Simulation summary

* Pd2B [Pnnm], +1% uniaxial strain along [001]: HSE06 hybrid DFT near-Fermi-level density of states (DOS, window half-width ≈ 0.2 eV) 0.212 states/eV per atom, E<sub>strain</sub> 0.714 meV atom⁻¹, axial stress under uniaxial loading (tensile positive) 1.575 GPa
* Ru<sub>4</sub>NbHfTi<sub>2</sub> [P4/mmm]: r2SCAN+D3(BJ) near-Fermi-level density of states (DOS, window half-width ≈ 0.2 eV) 0.437 states/eV per atom
* TaW<sub>2</sub> [Cmmm]: r2SCAN meta-GGA near-Fermi-level density of states (DOS, window half-width ≈ 0.2 eV) 0.415 states/eV per atom
* iridium (Ir), +1.6% uniaxial strain along [110]: r2SCAN meta-GGA near-Fermi-level density of states (DOS, window half-width ≈ 0.2 eV) 0.894 states/eV per atom, mean magnitude of the group velocity on the Fermi surface 8.028 10⁵ m/s, direction-averaged ω<sub>p</sub> 10.72 eV, direction-averaged ρλ 3.733 10⁻¹⁶ Ω m², E<sub>strain</sub> 6.492 meV atom⁻¹, axial stress under uniaxial loading (tensile positive) 9.025 GPa [measured: Ir (Fm-3m): product of resistivity and mean free path = 3.8 10⁻¹⁶ Ω m² (film, 295 K, by Fuchs' model, Fuchs-Sondheimer fit of resistivity against thickness)]
* molybdenum digermanide (MoGe<sub>2</sub>) [Fddd], on the lattice of TiGe2: DFT-LDA near-Fermi-level density of states (DOS, window half-width ≈ 0.2 eV) 0.273 states/eV per atom
* MoNbZrP<sub>3</sub> [R3], on the lattice of TaNbMoP3: r2SCAN+SOC near-Fermi-level density of states (DOS, window half-width ≈ 0.2 eV) 0.158 states/eV per atom
* Mo<sub>4</sub>W<sub>5</sub> [C2/m]: HSE06 hybrid DFT near-Fermi-level density of states (DOS, window half-width ≈ 0.2 eV) 0.358 states/eV per atom
* Au<sub>4</sub>SnSiBi<sub>4</sub> [Pm], +1.5% biaxial strain in the (001) plane, other dimensions held: DFT-LDA near-Fermi-level density of states (DOS, window half-width ≈ 0.2 eV) 0.475 states/eV per atom
* Mg3PtAu2 [P4/mmm]: GGA-PBEsol near-Fermi-level density of states (DOS, window half-width ≈ 0.2 eV) 0.294 states/eV per atom, direction-averaged ω<sub>p</sub> 7.497 eV, ω<sub>p</sub> (basal plane) 7.773 eV, Drude plasma frequency for light polarized along c 6.913 eV, direction-averaged ρλ 9.887 10⁻¹⁶ Ω m², ρλ perpendicular to the c-axis 9.019 10⁻¹⁶ Ω m²
* MoNb<sub>2</sub> [I4/mmm]: r2SCAN+SOC near-Fermi-level density of states (DOS, window half-width ≈ 0.2 eV) 0.879 states/eV per atom, mean magnitude of the group velocity on the Fermi surface 5.425 10⁵ m/s
* Nb3V2Cr [Cmmm]: r2SCAN meta-GGA near-Fermi-level density of states (DOS, window half-width ≈ 0.2 eV) 1.355 states/eV per atom
* ZrIrCuZn [I-4m2]: vdW-DF-cx near-Fermi-level density of states (DOS, window half-width ≈ 0.2 eV) 0.571 states/eV per atom, mean magnitude of the group velocity on the Fermi surface 3.167 10⁵ m/s
* PbZnAg<sub>2</sub>S<sub>2</sub>Te<sub>2</sub> [Fmm2]: GGA-PBEsol near-Fermi-level density of states (DOS, window half-width ≈ 0.2 eV) 0.294 states/eV per atom
* ZrAuZn [I4mm]: r2SCAN meta-GGA near-Fermi-level density of states (DOS, window half-width ≈ 0.2 eV) 0.764 states/eV per atom, mean magnitude of the group velocity on the Fermi surface 4.398 10⁵ m/s, G<sub>VRH</sub> 34.55 GPa, aggregate Young's modulus Y (VRH) 95.12 GPa, elastic tensor component C<sub>11</sub> 140.1 GPa, elastic tensor component C<sub>12</sub> 123.7 GPa
* W<sub>3</sub>Ta [Immm], +2% biaxial strain in the (001) plane: LDA (VWN)+SOC near-Fermi-level density of states (DOS, window half-width ≈ 0.2 eV) 0.389 states/eV per atom, mean magnitude of the group velocity on the Fermi surface 7.249 10⁵ m/s
* SnCo<sub>2</sub>Rh [P4/mmm]: GGA-PBEsol near-Fermi-level density of states (DOS, window half-width ≈ 0.2 eV) 1.583 states/eV per atom, mean magnitude of the group velocity on the Fermi surface 1.605 10⁵ m/s, spin polarization near E<sub>F</sub> -70.20 %, G<sub>VRH</sub> 67.01 GPa, aggregate Young's modulus Y (VRH) 180.2 GPa, elastic tensor component C<sub>11</sub> 263.5 GPa